Calculated properties

crystal; symmetry; system; measured; method; result
W2ZrMoTe8; Pm; -; -; r2SCAN+D3(BJ)+SOC; near-Fermi-level density of states (DOS, window half-width ≈ 0.4 eV) 0.378 states/eV per atom
Al2AsSb; R3m, #160; (11-20) surface, d_slab = 8.4 Å; -; PBEsol; calculated minimum direct band gap 1.187 eV
YLuSe2F2; R-3m, #166; (11-20) surface, d_slab = 6.1 Å; -; PBE; "mean distance to the closest neighbouring atom 2.456 angstrom; slab thickness between the outermost nuclei 4.478 angstrom; shortest interatomic distance d_min 2.188 angstrom"
monoclinic ZrO2; P2_1/c, #14; -; volume 11.70 Å³/atom (diffraction); rigid-ion Morse (force field); mean atomic volume 11.8 A^3/atom